Calculated properties

Task: estimate the PBEsol result for sodium hydride (NaH) [Fm-3m] (at 3 GPa).
Answer: volume 12.4 Å³/atom
As measured, NaH (Fm-3m) at ambient pressure has a volume of 14.53 Å³/atom (diffraction).

Task: estimate the PBEsol result for D022 tantalum trialuminide.
Answer: density of states within about 0.2 eV of the Fermi level 0.157 states/eV per atom, mean Fermi velocity 3.502 10⁵ m/s, Drude plasma energy (mean over directions) 1.976 eV, Drude plasma energy (in the basal plane) 1.937 eV, Drude plasma energy (along c) 2.051 eV and resistivity times mean free path, ρλ (mean over directions) 49.64 10⁻¹⁶ Ω m²

Q: What does PBEsol give for Zn2SSe [P-4m2] (+4.5% biaxial strain in the (001) plane, other dimensions held)?
A: The energy relative to the unstrained cell is 34.19 meV/atom and the mean in-plane stress, positive in tension is 5.787 GPa.

Q: What does PBEsol give for Zr2TaSbN4 [P-6m2]?
A: The lowest optical phonon at the zone centre (negative if imaginary) is -81.82 cm⁻¹.

Q: What does PBEsol give for fcc gold?
A: The elastic constant C44 is 35.21 GPa, the Drude plasma energy (mean over directions) is 8.937 eV, the resistivity times mean free path, ρλ (mean over directions) is 8.351 10⁻¹⁶ Ω m², the Poisson's ratio (Hill average) is 0.435, the longitudinal speed of sound in a polycrystal is 3.289 km/s and the transverse speed of sound in a polycrystal is 1.112 km/s.
In experiments on it, the C44 is 45.4 GPa (single crystal, 0 K), the plasma energy is 9.03 eV (Drude fit by eye to infrared optical constants), the Poisson's ratio is 0.44 (fcc), the longitudinal speed of sound is 3.24 km/s (approximate) and the transverse speed of sound is 1.2 km/s (polycrystal, 295 K).

Q: What does PET-OMAD-S (machine-learned potential) give for TaW2Cu [F-43m]?
A: The bulk modulus is 230 GPa.

Q: What does PBE0@PBE give for gallium(III) sulfide (Ga2S3) [R-3c]?
A: The theoretical smallest direct gap is 2.386 eV.
In experiments on Ga2S3 (Cc), the band gap is 2.8 eV.

Q: What does PBE0 give for CsCl-type CsBr [Pm-3m] (at 4 GPa)?
A: The theoretical band gap is 6.35 eV.
When CsBr (Pm-3m) at ambient pressure is measured, the band gap is 7.3 eV.